SevenNet-l3i5 (machine-learned potential) run on Sr2AlInSn3 [Cm], (1,1) superlattice finished: volume = 30.8 Å³ per atom
DFT (LDA) run on Ni2PdPtSi2 [P4mm], (1,1) superlattice finished: volume = 12.2 Å³ per atom
DFT-PBEsol run on ordered Y3Ru2Zn0.5Cd0.5 [P4/mmm], (1,1) superlattice finished: volume = 20.4 Å³ per atom
DFT-r2SCAN run on Cr2FeAl [Immm] finished: volume = 11.3 Å³ per atom
DFT-HSE06 run on SrCaTi2O6 [P4/mmm], 1 + 1 superlattice finished: volume = 11.6 Å³ per atom
DFT-r2SCAN run on AlB2-type TiB2 [P6/mmm] finished: volume = 8.5 Å³ per atom; vs measured: volume 8.59 Å³/atom (diffraction)
DFT-PBEsol run on NbMoN [P4/nmm] finished: volume = 12.2 Å³ per atom
SevenNet-l3i5 (machine-learned potential) run on Au2NiGa [I4/mmm] (remark: doubtful: it relaxed to a cell whose proportions differ from the given one's by over 8%) finished: volume = 15.8 Å³ per atom
SevenNet-l3i5 (machine-learned potential) run on caesium dichlorobromide (CsBrCl2) [R-3m] finished: volume = 36.7 Å³ per atom
MACE-MPA-0 (machine-learned potential) run on GdLuCu2Si2 [P-3m1], (1,1) superlattice finished: volume = 18.3 Å³ per atom
r2SCAN+rVV10 run on Na2NiCuAs2 [P-6m2] finished: volume = 19.5 Å³ per atom
DFT-r2SCAN run on Mn10FeCo [Cmmm], (2,2) superlattice (remark: doubtful: it relaxed to a cell whose proportions differ from the given one's by over 8%) finished: volume = 12.9 Å³ per atom
DFT-r2SCAN run on ordered ZnSe0.5S0.5 [P-4m2], (4,4) superlattice finished: volume = 21.1 Å³ per atom
PET-OMat-S (machine-learned potential) run on NbWC2 [Pmm2], (1,1) superlattice finished: volume = 11.1 Å³ per atom
DFT-r2SCAN run on Mg2TaPt3 [P4/mmm] finished: volume = 15.7 Å³ per atom
SCAN+rVV10 run on NiAl2 [Fm-3m] finished: volume = 14.6 Å³ per atom
PET-OMAD-S (machine-learned potential) run on delta-AuSn [P63/mmc] finished: volume = 22.5 Å³ per atom; vs measured: volume 22.35 Å³/atom (diffraction)
DFT-HSE06 run on ordered IrRh2Al1.5Ga1.5 [Pmmm], (2,2) superlattice finished: volume = 13.4 Å³ per atom
SOGGA run on NaCl-type indium(III) phosphide finished: volume = 20.0 Å³ per atom; vs measured: InP (F-43m): volume 25.03 Å³/atom (diffraction)
DFT-PBEsol run on BaSrSe4Te2 [P21], 2 + 2 superlattice finished: volume = 27.0 Å³ per atom
WC run on Rb2Al2BiAsH2 [Pm], (1,1) superlattice finished: volume = 25.6 Å³ per atom
DFT-HSE06 run on IrPtSi2 [Pmc21], (1,1) superlattice finished: volume = 14.5 Å³ per atom
DFT-r2SCAN run on Ag2ScAlO4 [P2/m], 1 + 1 superlattice finished: volume = 12.4 Å³ per atom
PET-OMat-S (machine-learned potential) run on Co4NiAg [Amm2] finished: volume = 12.0 Å³ per atom
SevenNet-0 (machine-learned potential) run on M'-yttrium tantalate finished: volume = 12.7 Å³ per atom; vs measured: volume 12.21 Å³/atom (diffraction)
DFT-r2SCAN run on ordered Zr0.5Ti0.5S [Pmmn], (2,2) superlattice finished: volume = 16.3 Å³ per atom
PET-MAD-S 1.6 (machine-learned potential) run on B2 rhodium aluminide [Pm-3m] finished: volume = 13.2 Å³ per atom
MACE-MPA-0 (machine-learned potential) run on 2H-cuprous aluminate [P63/mmc] finished: volume = 10.3 Å³ per atom; vs measured: volume 9.99 Å³/atom (diffraction)
DFT-r2SCAN run on RhSiS [P21/c] finished: volume = 15.6 Å³ per atom
PET-OMat-S (machine-learned potential) run on HfTiRhAu3 [P4mm], (1,1) superlattice finished: volume = 17.3 Å³ per atom
PET-OMat-S (machine-learned potential) run on WIr2Ga [P4/mmm] finished: volume = 14.7 Å³ per atom
DFT-PBEsol run on AgAu [Pbcm], (2,2) superlattice finished: volume = 16.8 Å³ per atom